Q: What does PET-OMat-S (machine-learned potential) give for CsKB<sub>6</sub>H<sub>6</sub> (F-43m)?
A: The G<sub>H</sub> is 5.99 GPa, the Young's modulus (Voigt–Reuss–Hill average) is 13.94 GPa, the highest zone-center phonon frequency of the computed cell is 2510 cm⁻¹, the Poisson's ratio (Voigt–Reuss–Hill average) is 0.164, the aggregate compressional wave velocity V<sub>P</sub> is 2.768 km s⁻¹ and the transverse sound velocity v<sub>t</sub> of the polycrystalline aggregate is 1.755 km s⁻¹.

Task: estimate the GGA-PBEsol result for Ge<sub>5</sub>STe<sub>4</sub> (Cm).
Answer: G<sub>H</sub> 31.89 GPa, Young's modulus (Voigt–Reuss–Hill average) 77.34 GPa, Poisson's ratio (Voigt–Reuss–Hill average) 0.213, aggregate compressional wave velocity V<sub>P</sub> 3.785 km s⁻¹ and transverse sound velocity v<sub>t</sub> of the polycrystalline aggregate 2.286 km s⁻¹

Task: estimate the GFN1-xTB (tight binding) result for Al3GaAs4 (Pm-3m).
Answer: G<sub>H</sub> 30.37 GPa, Young's modulus (Voigt–Reuss–Hill average) 81.36 GPa, enthalpy of mixing ΔH<sub>mix</sub> from the Fm-3m end members AlAs and GaAs -9.183 meV per atom, Poisson's ratio (Voigt–Reuss–Hill average) 0.339, aggregate compressional wave velocity V<sub>P</sub> 4.797 km s⁻¹ and transverse sound velocity v<sub>t</sub> of the polycrystalline aggregate 2.365 km s⁻¹

Task: estimate the SevenNet-0 (machine-learned potential) result for Ga<sub>3</sub>Al<sub>2</sub>NP<sub>4</sub> (R3m).
Answer: G<sub>H</sub> 31.32 GPa, Young's modulus (Voigt–Reuss–Hill average) 83.62 GPa, C<sub>11</sub> 125.4 GPa, C<sub>12</sub> 69.50 GPa, C<sub>13</sub> 55.91 GPa and C<sub>33</sub> 147.1 GPa

Q: What does PET-OMat-S (machine-learned potential) give for the titanium palladium silicide TiPdSi<sub>2</sub> (P2<sub>1</sub>/m)?
A: The G<sub>H</sub> is 41.39 GPa and the Young's modulus (Voigt–Reuss–Hill average) is 112.9 GPa.

Q: What does PET-OMAD-S (machine-learned potential) give for In<sub>6</sub>AlBN<sub>2</sub>P<sub>6</sub> (Imm2)?
A: The G<sub>H</sub> is 39.00 GPa, the Young's modulus (Voigt–Reuss–Hill average) is 101.4 GPa, the highest zone-center phonon frequency of the computed cell is 622.7 cm⁻¹, the enthalpy of mixing ΔH<sub>mix</sub> from the Amm2 end members In<sub>3</sub>AlNP<sub>3</sub> and In<sub>3</sub>BNP<sub>3</sub> is 0.713 meV per atom, the Poisson's ratio (Voigt–Reuss–Hill average) is 0.300 and the empirical Vickers hardness estimate is 5.890 GPa.

Q: What does LDA give for Hg<sub>4</sub>TeSe<sub>3</sub> (P-43m) (remark: doubtful)?
A: The G<sub>H</sub> is 11.63 GPa, the Young's modulus (Voigt–Reuss–Hill average) is 32.55 GPa, the Poisson's ratio (Voigt–Reuss–Hill average) is 0.400, the aggregate compressional wave velocity V<sub>P</sub> is 2.913 km s⁻¹, the transverse sound velocity v<sub>t</sub> of the polycrystalline aggregate is 1.191 km s⁻¹ and the Θ<sub>D</sub> (elastic) is 129.8 K.

Q: What does GGA-PBE give for In<sub>3</sub>Ga<sub>2</sub>As<sub>3</sub>Sb<sub>2</sub> (R3m)?
A: The G<sub>H</sub> is 24.61 GPa, the Young's modulus (Voigt–Reuss–Hill average) is 62.61 GPa, the C<sub>11</sub> is 81.06 GPa, the C<sub>12</sub> is 29.68 GPa, the C<sub>13</sub> is 24.19 GPa and the C<sub>33</sub> is 93.72 GPa.

Task: estimate the MACE-MPA-0 (machine-learned potential) result for ThGeO4 (I41/amd).
Answer: G<sub>H</sub> 54.55 GPa, Young's modulus (Voigt–Reuss–Hill average) 145.8 GPa, C<sub>11</sub> 244.1 GPa, C<sub>12</sub> 58.34 GPa, C<sub>13</sub> 109.7 GPa and C<sub>33</sub> 331.6 GPa

Q: What does SevenNet-0 (machine-learned potential) give for Ba<sub>2</sub>HfZrSO<sub>5</sub> (Imma)?
A: The G<sub>H</sub> is 73.05 GPa, the Young's modulus (Voigt–Reuss–Hill average) is 186.7 GPa, the highest zone-center phonon frequency of the computed cell is 719.7 cm⁻¹, the enthalpy of mixing ΔH<sub>mix</sub> from the P4/mmm end members Ba<sub>2</sub>HfZrO<sub>6</sub> and Ba<sub>2</sub>HfZrS<sub>6</sub> is 42.05 meV per atom, the Poisson's ratio (Voigt–Reuss–Hill average) is 0.278 and the aggregate compressional wave velocity V<sub>P</sub> is 6.044 km s⁻¹.

Measurements on Si (Fd-3m) find a shear modulus of 66.6 GPa (isotropic aggregate from single-crystal elastic data), a Young's modulus of 179 GPa (diamond cubic, 298 K), a C11 of 165.7 GPa (diamond cubic, single crystal, 300 K, picosecond acoustics phonon imaging), a C12 of 64 GPa (cubic, single crystal, 298 K, adiabatic), a C44 of 79.6 GPa (single crystal, 298 K, adiabatic) and a Poisson's ratio of 0.28 (298 K).
Task: estimate the GGA-PBE result for diamond cubic Si.
Answer: G<sub>H</sub> 62.69 GPa, Young's modulus (Voigt–Reuss–Hill average) 152.3 GPa, C<sub>11</sub> 153.2 GPa, C<sub>12</sub> 56.77 GPa, C<sub>44</sub> 74.75 GPa and Poisson's ratio (Voigt–Reuss–Hill average) 0.214

As measured, CdSe (P63mc) has a shear modulus of 15 GPa (polycrystal, 298 K), a Young's modulus of 50 GPa and a Poisson's ratio of 0.37.
Task: estimate the GGA-PBEsol result for the cadmium selenide CdSe (Fm-3m).
Answer: G<sub>H</sub> 32.86 GPa, Young's modulus (Voigt–Reuss–Hill average) 85.77 GPa, C<sub>11</sub> 139.9 GPa, C<sub>12</sub> 39.98 GPa, C<sub>44</sub> 24.68 GPa and Poisson's ratio (Voigt–Reuss–Hill average) 0.305

Q: What does GGA-PBEsol give for the lithium tantalum niobium oxide Li<sub>2</sub>TaNbO<sub>6</sub> (R3)?
A: The G<sub>H</sub> is 39.04 GPa, the Young's modulus (Voigt–Reuss–Hill average) is 102.2 GPa, the highest zone-center phonon frequency of the computed cell is 776.2 cm⁻¹, the enthalpy of mixing ΔH<sub>mix</sub> from the R-3 end members LiNbO<sub>3</sub> and LiTaO<sub>3</sub> is 0.969 meV per atom, the Poisson's ratio (Voigt–Reuss–Hill average) is 0.309 and the aggregate compressional wave velocity V<sub>P</sub> is 4.957 km s⁻¹.

Task: estimate the GGA-PBE result for NaCl-type CaS.
Answer: G<sub>H</sub> 39.18 GPa, Young's modulus (Voigt–Reuss–Hill average) 95.69 GPa, C<sub>11</sub> 123.5 GPa, C<sub>12</sub> 24.02 GPa, C<sub>44</sub> 33.38 GPa and Poisson's ratio (Voigt–Reuss–Hill average) 0.221

Task: estimate the PET-OMAD-S (machine-learned potential) result for the tantalum molybdenum nitride TaMoN<sub>2</sub> (P3m1).
Answer: G<sub>H</sub> 54.12 GPa, Young's modulus (Voigt–Reuss–Hill average) 151.5 GPa, C<sub>11</sub> 284.0 GPa, C<sub>12</sub> 183.0 GPa, C<sub>13</sub> 236.7 GPa and C<sub>33</sub> 556.9 GPa

Q: What does SevenNet-l3i5 (machine-learned potential) give for the chromium aluminum arsenide Cr<sub>2</sub>AlAs (P2<sub>1</sub>)?
A: The G<sub>H</sub> is 58.30 GPa, the Young's modulus (Voigt–Reuss–Hill average) is 155.1 GPa, the Poisson's ratio (Voigt–Reuss–Hill average) is 0.330, the aggregate compressional wave velocity V<sub>P</sub> is 6.076 km s⁻¹, the transverse sound velocity v<sub>t</sub> of the polycrystalline aggregate is 3.058 km s⁻¹ and the Θ<sub>D</sub> (elastic) is 426.6 K.

Task: estimate the PET-OMAD-S (machine-learned potential) result for Zr<sub>2</sub>Hf<sub>2</sub>C<sub>3</sub>N (I4/mmm).
Answer: G<sub>H</sub> 161.2 GPa, Young's modulus (Voigt–Reuss–Hill average) 391.3 GPa, highest zone-center phonon frequency of the computed cell 610.4 cm⁻¹ and enthalpy of mixing ΔH<sub>mix</sub> from the P4/mmm end members ZrHfN<sub>2</sub> and ZrHfC<sub>2</sub> -59.84 meV per atom

Q: What does SevenNet-0 (machine-learned potential) give for Y<sub>2</sub>Al<sub>2</sub>GeSi (Amm2)?
A: The G<sub>H</sub> is 28.04 GPa and the Young's modulus (Voigt–Reuss–Hill average) is 75.28 GPa.

Task: estimate the SevenNet-0 (machine-learned potential) result for Sc<sub>9</sub>B<sub>3</sub>In<sub>2</sub>Sn (P-3m1).
Answer: G<sub>H</sub> 15.40 GPa, Young's modulus (Voigt–Reuss–Hill average) 43.14 GPa, highest zone-center phonon frequency of the computed cell 505.6 cm⁻¹, enthalpy of mixing ΔH<sub>mix</sub> from the Pm-3m end members Sc<sub>3</sub>BIn and Sc<sub>3</sub>BSn 2.704 meV per atom, Poisson's ratio (Voigt–Reuss–Hill average) 0.401 and aggregate compressional wave velocity V<sub>P</sub> 4.694 km s⁻¹

In the lab, AlAs (F-43m) shows a shear modulus of 42.4 GPa and a Young's modulus of 116 GPa.
Task: estimate the revPBE result for wurtzite AlAs.
Answer: G<sub>H</sub> 38.42 GPa, Young's modulus (Voigt–Reuss–Hill average) 96.16 GPa, C<sub>11</sub> 120.7 GPa, C<sub>12</sub> 42.31 GPa, C<sub>13</sub> 29.28 GPa and C<sub>33</sub> 136.9 GPa

Measurements on CoPt (phase not stated) find a Young's modulus of 196.13 GPa (tempered after quenching, partly ordered).
Q: What does MEAM (force field) give for Bh CoPt?
A: The G<sub>H</sub> is 73.36 GPa, the Young's modulus (Voigt–Reuss–Hill average) is 200.0 GPa, the C<sub>11</sub> is 373.2 GPa, the C<sub>12</sub> is 201.1 GPa, the C<sub>13</sub> is 175.3 GPa and the C<sub>33</sub> is 348.3 GPa.

Task: estimate the PET-OMat-S (machine-learned potential) result for intermetallic Ta<sub>2</sub>MoCo (Fm-3m).
Answer: G<sub>H</sub> 83.92 GPa, Young's modulus (Voigt–Reuss–Hill average) 221.0 GPa, C<sub>11</sub> 311.8 GPa, C<sub>12</sub> 145.9 GPa and C<sub>44</sub> 84.59 GPa

Q: What does PET-OMat-S (machine-learned potential) give for BiSbSTe2 (Pm)?
A: The G<sub>H</sub> is 9.89 GPa, the Young's modulus (Voigt–Reuss–Hill average) is 23.75 GPa, the Poisson's ratio (Voigt–Reuss–Hill average) is 0.201, the aggregate compressional wave velocity V<sub>P</sub> is 2.099 km s⁻¹, the transverse sound velocity v<sub>t</sub> of the polycrystalline aggregate is 1.284 km s⁻¹ and the Θ<sub>D</sub> (elastic) is 130.0 K.

Task: estimate the PET-MAD-S 1.6 (machine-learned potential) result for the tantalum niobium arsenide TaNbAs<sub>2</sub> (Imm2).
Answer: G<sub>H</sub> 91.28 GPa, Young's modulus (Voigt–Reuss–Hill average) 228.9 GPa, Poisson's ratio (Voigt–Reuss–Hill average) 0.254, aggregate compressional wave velocity V<sub>P</sub> 5.243 km s⁻¹, transverse sound velocity v<sub>t</sub> of the polycrystalline aggregate 3.011 km s⁻¹ and Θ<sub>D</sub> (elastic) 383.7 K